YbAgSi (P-62m): theory against experiment

Volume
- calculated, DFT-r2SCAN: 19.78 Å³/atom
- experiment: 19.04 Å³/atom (diffraction)